DFT results

Formula; Space group; Case; Functional; Remark; Result; experiment
MgNbIrZn; F-43m, cubic; -; optPBE-vdW; -; formation energy from the elements -0.38 eV per atom; -
TiNb2Mn3; P4/mmm, tetragonal; +1% strain along the [100] axis, no transverse cell relaxation; DFT (PBEsol); without LO-TO splitting; highest Γ-point phonon frequency 326 1/cm; -
Al2Sn3SiO11; P1, triclinic; -; HSE06+D3(BJ); -; conduction-band effective mass 0.43 m₀; -
β-tin; I41/amd, tetragonal; [100] axis strained uniaxially by +1.5%; optB88-vdW; -; volume per atom 28.6 Å³/atom; unstrained Sn (I41/amd): volume 27.05 Å³/atom (diffraction)
downeyite (selenium dioxide); -; strained +1.5% in shear between [110] and [001]; DFT (r2SCAN); -; theoretical electronic band gap 4.05 eV; -
Zr2N2Te; P63/mmc; -2% biaxial strain in the (0001) plane; MS-PBEl; -; "density of electronic states g(E) within roughly 0.2 eV on either side of the Fermi level 0.112 states/eV per atom; strain energy per atom 12.72 meV per atom; mean in-plane stress (negative in compression) -6.161 GPa"; -
Cr2Ir; Cmcm, orthorhombic; strained +1.12% in shear between [100] and [010]; PET-OMat-S (machine-learned potential); -; "strain energy per atom 0.595 meV per atom; shear stress component 1.353 GPa"; -
Mo4C; I41/amd; -; vdW-DF3-opt2; -; density of electronic states g(E) within roughly 0.2 eV on either side of the Fermi level 0.762 states/eV per atom; -